Calculated properties

SbSe4V [P2/m] by PBE+D3(BJ) -> mean atomic volume 22.5 Å³ per atom
CSZr [C2/m] by PBE -> density of states within about 0.4 eV of the Fermi energy 0.254 states/eV per atom
Ge3Si3N8 [Pm], Sb substituting for Si (site 3 of 3), 1 in 6 by PBEsol (remark: doubtful) -> total spin magnetic moment of the cell 0.500 Bohr magnetons, maximum site-projected spin moment 0.100 Bohr magnetons
Ag2PdSn [Pmmn], (100) surface, 7.0-Å-thick slab by LDA -> workfunction 4.79 eV
SSe7Sn4 [P3m1], Sb_{Se} center (site 3 of 3), 1 in every 21 substituted by rVV10 (remark: doubtful) -> total spin magnetic moment of the cell 0.456 Bohr magnetons, maximum site-projected spin moment 0.041 Bohr magnetons
Ge2SSe, sheet by PBEsol -> calculated largest gap near E_F 1.363 eV, calculated E_LUMO − E_HOMO 1.363 eV
In2Ga3AlSb2As4 [Cm] by PBE+D3(BJ) -> mean atomic volume 26.8 Å³ per atom
As4Ga3In4Sb3 [P1], V_{Sb}^0 center (next to 4 In), 28-site supercell, all Δμ = 0 relative to the elemental phases by SCAN (remark: doubtful: it includes the strain energy of another functional's geometry) -> ΔE_f 2.05 eV
PtS2Se2Zr [P3m1], Cl_{S} center (next to 3 Zr), 1 in every 8 substituted by LDA -> density of states within about 0.4 eV of the Fermi energy 0.208 states/eV per atom
S4SnTi [P3m1], substitutional vanadium impurity at the Sn site, 1 in every 4 substituted by LDA (remark: doubtful: it includes the strain energy of another functional's geometry) -> substitution energy -0.94 eV
Ag2Se [Cmcm], (100) surface, 6.8-Å-thick slab by LDA -> E_vac − E_VBM 5.41 eV
O4Pb3Sn [I4mm], sheet, 1L by r2SCAN -> calculated minimum vertical band gap 2.828 eV
SeTe5 [C2], (100) surface, 11.7-Å-thick slab by PBE -> surface energy 0.36 J/m2
NiSbS [P213], (001) surface, 8.8 Å film by PBE (remark: doubtful: it includes the strain energy of another functional's geometry) -> surface energy 0.49 J/m2
Al2N3Sc [P-3m1], C_{N} center (next to 1 Al and 4 Sc), 1 in every 18 substituted by SevenNet-l3i5 (machine-learned potential) -> substitution energy 3.52 eV
CN3Nb2V2 [Imm2] by r2SCAN+SOC (remark: doubtful) -> density of states within about 0.4 eV of the Fermi energy 0.423 states/eV per atom
Al2PSb [R3m], (11-20) surface, 8.2-Å-thick slab by PW91 -> E_vac − E_VBM 5.03 eV
CaCdF4 [R-3m], (11-20) surface, 5.7-Å-thick slab by PBEsol -> calculated band gap 3.83 eV
C3NZr4 [R-3m], O_{i}^0 center, supercell of 32 atoms by PBE -> largest host-atom relaxation distance 0.167 angstrom
Br4Cs2Zn [Pnma], Cl_{Br} center (site 3 of 3), 1 in every 16 substituted by PBE -> lattice parameter a 10.41 angstrom, lattice parameter b 7.849 angstrom, c-axis lattice parameter 14.06 angstrom, mean dopant–nearest-neighbour distance 2.294 angstrom, volume change per atom -0.658 %
LiFeO2 [I41/amd], (001) surface, 6.1 Å film by rigid-ion Morse (force field) -> surface energy 2.21 J/m2
CuInO2 [P3m1] by PBEsol -> density of states within about 0.2 eV of the Fermi energy 0.428 states/eV per atom, mean carrier speed at the Fermi energy 1.947 10⁵ m/s
wurtzite MgO [P63mc] by r2SCAN+rVV10 -> calculated largest gap near E_F 4.155 eV, calculated E_LUMO − E_HOMO 4.155 eV; vs measured: MgO (Fm-3m): band gap = 7.83 eV
MgZnCd2F8 [Immm] by PBEsol -> average distance from Zn to its 6 nearest neighbors 2.060 angstrom
GaZr2 [I4/mcm], O_{i}^0 center, supercell of 24 atoms, under zirconium-rich conditions by PBE (remark: doubtful: it includes the strain energy of another functional's geometry) -> ΔE_f -4.78 eV
As2CSc2Sr2 [P-6m2], V_{Sc}^0 center (3-fold site), 28-site supercell, all Δμ = 0 relative to the elemental phases by PBEsol (remark: doubtful: the cell, or its vacuum, may be too small for this result) -> ΔE_f 0.68 eV
SeSn4Te3 [Pm-3m] by HSE03 (remark: doubtful: it includes the strain energy of another functional's geometry) -> mixing energy relative to SnTe and SnSe in the Fm-3m structure 16.29 meV atom⁻¹
Te [Cmmm], (100) surface, 4.5-Å-thick slab by PET-OMAD-S (machine-learned potential) -> surface energy 0.50 J/m2
HfSi4V [Amm2], (010) surface, 7.1-Å-thick slab by r2SCAN -> density of states within about 0.2 eV of the Fermi energy 0.354 states/eV per atom
O4PSb [P2_1/m] by PBE+D3(BJ) -> lattice parameter a 4.726 angstrom, lattice parameter b 6.846 angstrom, c-axis lattice parameter 5.051 angstrom; vs measured: a = 5.103, b = 6.772, c = 4.744 Å (monoclinic layered, 300 K, powder XRD, on the paper's own axes)
N4Nb3Ta [Pmm2], Sb_{Nb} center (site 3 of 3), Sb doping level: 16.7% by LDA -> lattice parameter a 2.938 angstrom, lattice parameter b 5.776 angstrom, c-axis lattice parameter 5.091 angstrom, average distance from the dopant site to its 6 nearest neighbors 2.352 angstrom, volume change per atom 2.838 %
CoGeNiSi3, (11-20) film, roughly 8 Å in thickness, outermost Co sites occupied by Pt by PBEsol -> density of states within about 0.2 eV of the Fermi energy 0.196 states/eV per atom